Rb₃Au₇ in Cmmm by r2SCAN+rVV10 → flat-surface absorptance averaged over the solar spectrum 56 %, plasmonic figure of merit −ε′/ε″ at 1064 nm 0.00, R(1064 nm) 54 %, daylight transmittance at a film thickness of 10 nm 42 %, difference in %R between polarizations (λ = 1064 nm) 30 points
Li₂B₂Se₅ in C2/c by r²SCAN → net spin moment 0.00 μB/atom
Cs₂ZrAs₂O₆ in P3̄m1 by r²SCAN → low-frequency dielectric constant 13.5
Ag₉Cu₈Ga₂₁O₃₆ in P3̄m1 by GGA-PBEsol → volumetric mass density 6.83 g cm⁻³, DOS(E_F) 0.06 per eV per atom
indium monobismuthide in P4/nmm by vdW-DF3-opt2 → cell volume per atom 30.3 Å3/atom [lab value: volume 29.88 Å³/atom (diffraction)]
CaGeSi in I4₁md by GGA-PBEsol → cell volume per atom 21.4 Å3/atom
Si₃P₂ in C2/m by HSE → calculated lowest direct bandgap 2.04 eV
TlPaO₄ in P4/nbm by r²SCAN → signed distance to the hull of all other phases (positive above) 28 meV per atom
LiAl₃ in I4/mmm by r²SCAN → flat-surface absorptance averaged over the solar spectrum 20 %, plasmonic figure of merit −ε′/ε″ at 250 nm 3.32, R(250 nm) 83 %, daylight transmittance at a film thickness of 10 nm 8 %, difference in %R between polarizations (λ = 250 nm) 0 points
NbPdSn in F4̄3m by GGA-PBEsol → volumetric mass density 8.88 g cm⁻³, DOS(E_F) 1.66 per eV per atom
PbSnF4 in Aem2 by HSE → calculated lowest direct bandgap 4.41 eV, calculated band-gap energy (incl. SOC) 4.20 eV [lab value: PbSnF4 (fluorite, Fm-3m): band gap 3.5 eV (quenched to room temperature)]
Sr₃SiO in Pnma, temperature: 300 by Boltzmann equation in PET-MAD, on a structure that the potential relaxed and DFT didn't → average κ_L at room temperature (MLIP, BTE) 2.83 W/(m K), maximum directional lattice thermal conductivity κ_lat at room temperature (BTE with MLIP force constants) 3.16 W/(m K), κ_L along the lowest-κ direction at room temperature (MLIP, BTE) 2.61 W/(m K), max/min LTC anisotropy at room temperature (MLIP-BTE) 1.21, Tr(κ_L)/3 of the isotope-pure crystal at room temperature from the phonon Boltzmann equation with an ML interatomic potential 2.84 W/(m K), average phonon broadening relative to mode frequency at room temperature from the BTE with a machine-learning force field 2.6 %
NbPS in Immm by r2SCAN+rVV10 → volumetric mass density 5.32 g cm⁻³, signed distance to the hull of all other phases (positive above) 31 meV per atom, cohesive energy E_c 5.46 eV per atom, DOS(E_F) 0.48 per eV per atom [lab value: density 5.29 g/cm³ (powder)]
CaMgF₄ in Cmc2₁ by r²SCAN → max. thickness-shear k² 59.2 %
LiLa3Bi5 in P63/mcm by r2SCAN+rVV10 → volumetric mass density 9.07 g cm⁻³, cohesive energy E_c 3.90 eV per atom, DOS(E_F) 0.59 per eV per atom
Al₂BP₃O₁₂ in C2 by r²SCAN → cell volume per atom 13.2 Å3/atom